{"formula": "HfMoN2", "sg": "P-6m2", "case": "+2% biaxial strain in the (0001) plane, other dimensions held", "xc": "DFT (PBE)", "average DOS within approximately ±0.2 eV of the Fermi level [states/eV per atom]": 0.671, "strain-induced change in total energy [meV atom⁻¹]": 16.62, "average in-plane stress (tensile positive) [GPa]": 11.94}
{"formula": "WC-type VN", "xc": "revPBE", "remark": "doubtful", "average DOS within approximately ±0.2 eV of the Fermi level [states/eV per atom]": 0.147}
{"formula": "bcc Fe", "case": "under uniaxial strain of +2.4% in the [001] direction", "xc": "LAK", "average DOS within approximately ±0.2 eV of the Fermi level [states/eV per atom]": 0.599, "average v_F [10⁵ m/s]": 5.106, "spin polarisation in the vicinity of the Fermi level [%]": -65.71, "highest spin magnetic moment among all atomic sites [μB]": 2.669, "measured": "unstrained Fe (Im-3m): ordered moment 2.18 μB (for Fe, net of 3d and 4s parts, neutron diffraction)"}
{"formula": "PtRuNi2Si4", "sg": "Pm, No. 6", "xc": "SevenNet-0 (machine-learned potential)", "wavenumber of the lowest-lying optical phonon at the Brillouin zone centre (negative if imaginary) [cm⁻¹]": 80.81}
{"formula": "MoAg", "sg": "Cmmm", "case": "+2.4% uniaxial strain along [100]", "xc": "DFT-LDA", "average DOS within approximately ±0.2 eV of the Fermi level [states/eV per atom]": 0.666, "average v_F [10⁵ m/s]": 5.894}
{"formula": "layered perovskite Sr2RuO4", "sg": "I4/mmm", "case": "-3% biaxial strain in the (001) plane", "xc": "DFT (PBEsol)", "strain component in the direction normal to (001) [%]": 1.703}
{"formula": "CaZrO3", "sg": "P3m1", "case": "+2% biaxial strain in the (0001) plane", "xc": "DFT-LDA", "a [Å]": 3.596, "c [Å]": 5.468, "mass density [g/cc]": 4.862, "mean nearest-neighbour distance [Å]": 2.131, "minimum first-shell distance around O [Å]": 1.964, "longest O bond length in the first coordination shell [Å]": 2.577, "measured": "unstrained CaZrO3 (perovskite type, Pnma): density 4.621 g/cm³ (X-ray cell volume)"}
{"formula": "ordered Ge0.25Si0.75O2", "sg": "Immm, No. 71", "xc": "WC", "hole effective mass m_h* harmonically averaged over directions [m_e]": 1.259}
{"formula": "GeSb2Te4", "case": "sheet", "xc": "DFT (PBEsol)", "calculated energy gap [eV]": 0.71}
{"formula": "LaYAl2O6", "sg": "P4/mmm, No. 123", "xc": "r2SCAN+rVV10", "remark": "doubtful: it includes the strain energy of another functional's geometry", "E_f [eV/atom]": -3.70}
{"formula": "hcp Co", "case": "10 GPa", "xc": "DFT-LDA", "magnetic moment per atom [Bohr magnetons per atom]": 1.50, "measured": "Co (hcp, P63/mmc) at ambient pressure: saturation moment per atom 1.7 μB"}
{"formula": "cubic Li2S", "case": "biaxially strained by +2% in the (001) plane", "xc": "DFT (PBEsol)", "average volume per atom [Å3/atom]": 15.5, "measured": "unstrained Li2S (Fm-3m): volume 15.62 Å³/atom (diffraction)"}